We ran rVV10 on a nanosheet of Mo₂S₇Se₃W₃ (Cm, monoclinic) (1 layer thick) (remark: doubtful) and found that its direction-averaged hole mass mh (harmonic mean) is 0.530 m₀.
When Ga₄S₆SeTeTl₄ (Cm, monoclinic) is calculated with DFT (PBEsol) (remark: doubtful), the direction-averaged hole mass mh (harmonic mean) is 1.438 m₀.
We ran DFT (PBEsol) on Cl₄IRb₅ (I4/mmm, tetragonal) and found that its direction-averaged hole mass mh (harmonic mean) is 0.987 m₀, its Voigt–Reuss–Hill shear modulus is 7.33 GPa, its Hill Young's modulus EH is 18.82 GPa, its elastic constant C11 is 23.67 GPa and its elastic constant C12 is 14.98 GPa.
We ran optB88-vdW on SrGeF6 (R-3m) (remark: doubtful) and found that its direction-averaged hole mass mh (harmonic mean) is 2.886 m₀.
We ran DFT-LDA on a nanosheet of HHfITe (R3m, rhombohedral) (1 layer thick) and found that its direction-averaged hole mass mh (harmonic mean) is 0.824 m₀.
When Ca₅MgSe₆ (calcium magnesium selenide) (P6̄2m, hexagonal) is calculated with DFT (PBEsol), the direction-averaged hole mass mh (harmonic mean) is 0.397 m₀.
We ran mBJ on BiCaO₄Sb (C2/m, monoclinic) and found that its direction-averaged hole mass mh (harmonic mean) is 2.574 m₀.
When Ga₂SSe (R3m, rhombohedral) is calculated with DFT-LDA, the direction-averaged hole mass mh (harmonic mean) is 0.273 m₀.
When a nanosheet of Bi₅S₄SbTe₅ (Cm, monoclinic) (2-layer slab) is calculated with rVV10, the direction-averaged hole mass mh (harmonic mean) is 1.293 m₀.
We ran PBEsol+D3(BJ) on AlGaMgSe₃Te (P1, triclinic) (remark: doubtful) and found that its direction-averaged hole mass mh (harmonic mean) is 0.377 m₀.
We ran TASK on Rb₂CdSnCl₆ (rubidium cadmium tin chloride) (R3̄, rhombohedral) and found that its direction-averaged hole mass mh (harmonic mean) is 0.790 m₀.
We ran rev-vdW-DF2 on BaSb2O4 (C2/m) and found that its direction-averaged hole mass mh (harmonic mean) is 2.152 m₀.
When Mg₂GaIn₃O₈ (magnesium gallium indium oxide) (R3m, rhombohedral) is calculated with DFT (PBEsol), the direction-averaged hole mass mh (harmonic mean) is 1.350 m₀ and the median photon energy hν for optical transitions is 8.034 eV.
We ran rev-vdW-DF2 on PtS₄Se₂SnTi (Cm, monoclinic) and found that its direction-averaged hole mass mh (harmonic mean) is 0.417 m₀ and its mixing energy relative to Sn₂PtS₄Se₂ and Ti₂PtS₄Se₂ in the Cm structure is 13.48 meV/atom.
We ran r2SCAN+rVV10 on 2H-S₂W and found that its direction-averaged hole mass mh (harmonic mean) is 0.639 m₀. Experiment gives S2W (single layer, P63/mmc) a hole mass of 0.39 m_e (monolayer, film, 300 K, parabolic fit of ARPES bands).
When CrAsTe (Pca21) is calculated with r2SCAN meta-GGA (remark: doubtful), the direction-averaged hole mass mh (harmonic mean) is 0.308 m₀.
When a nanosheet of H₂ILa (R3̄m, rhombohedral) (1 layer thick) is calculated with rVV10 (remark: doubtful: two programs disagree under rVV10), the direction-averaged hole mass mh (harmonic mean) is 1.727 m₀.
When Pb₄CdTe₅ (lead cadmium telluride) (C2/m, monoclinic) is calculated with DFT (PBEsol) (remark: doubtful: it relaxed to a cell whose proportions differ from the given one's by over 8%), the direction-averaged hole mass mh (harmonic mean) is 0.179 m₀, the Voigt–Reuss–Hill shear modulus is 19.73 GPa, the Hill Young's modulus EH is 51.90 GPa, the elastic constant C11 is 71.32 GPa and the elastic constant C12 is 32.54 GPa.
When TiRuFeGe (F-43m) is calculated with r2SCAN meta-GGA, the direction-averaged hole mass mh (harmonic mean) is 0.256 m₀.
When AlGaPSb (Pm, monoclinic) is calculated with DFT-LDA, the direction-averaged hole mass mh (harmonic mean) is 0.146 m₀ and the mixing energy relative to GaAlSb₂ and GaAlP₂ in the R3m structure is 68.82 meV/atom.
When Na2ScO6I (R-3) is calculated with r2SCAN+D3(BJ) (remark: doubtful), the direction-averaged hole mass mh (harmonic mean) is 3.436 m₀.
When GaSi2GeC3N (Pm) is calculated with SCAN, the direction-averaged hole mass mh (harmonic mean) is 0.548 m₀.
We ran r2SCAN meta-GGA on SrCaHgP₂ (strontium calcium mercury phosphide) (Cmc2₁, orthorhombic) and found that its direction-averaged hole mass mh (harmonic mean) is 0.250 m₀.
When Cu₄Al₃GaO₈ (copper aluminum gallium oxide) (C2/m, monoclinic) is calculated with DFT (PBEsol) (remark: doubtful), the direction-averaged hole mass mh (harmonic mean) is 4.326 m₀.
When HgPtCl₆ (mercury platinum chloride) (C2/m, monoclinic) is calculated with r2SCAN meta-GGA, the direction-averaged hole mass mh (harmonic mean) is 1.810 m₀.
When ScBi₃O₆ (scandium bismuth oxide) (P2₁/c, monoclinic) is calculated with DFT (PBEsol), the direction-averaged hole mass mh (harmonic mean) is 0.905 m₀, the Voigt–Reuss–Hill shear modulus is 52.40 GPa, the Hill Young's modulus EH is 138.4 GPa, the ν_VRH is 0.321 and the longitudinal acoustic velocity (polycrystalline average) is 4.744 km/s.
When HfZr₃O₈ (hafnium zirconium oxide) (Pm, monoclinic) is calculated with rMS-RPBEl, the direction-averaged hole mass mh (harmonic mean) is 1.166 m₀ and the median photon energy hν for optical transitions is 8.303 eV.
We ran r2SCAN meta-GGA on SrReO₃ (strontium rhenium oxide) (C2/m, monoclinic) (remark: doubtful) and found that its direction-averaged hole mass mh (harmonic mean) is 2.346 m₀.
We ran r2SCAN+D3(BJ) on a nanosheet of ClRhTe (C2/m, monoclinic) (3-layer slab) and found that its direction-averaged hole mass mh (harmonic mean) is 3.025 m₀.
When SrYCuS₃ (strontium yttrium copper sulfide) (P2₁/m, monoclinic) is calculated with r2SCAN meta-GGA (remark: doubtful), the direction-averaged hole mass mh (harmonic mean) is 1.152 m₀.
We ran rev-vdW-DF2 on ZrPtSe₄ (zirconium platinum selenide) (C2/m, monoclinic) and found that its direction-averaged hole mass mh (harmonic mean) is 0.607 m₀.
When Cs2CdGeS4 (I-4) is calculated with r2SCAN meta-GGA, the direction-averaged hole mass mh (harmonic mean) is 1.758 m₀.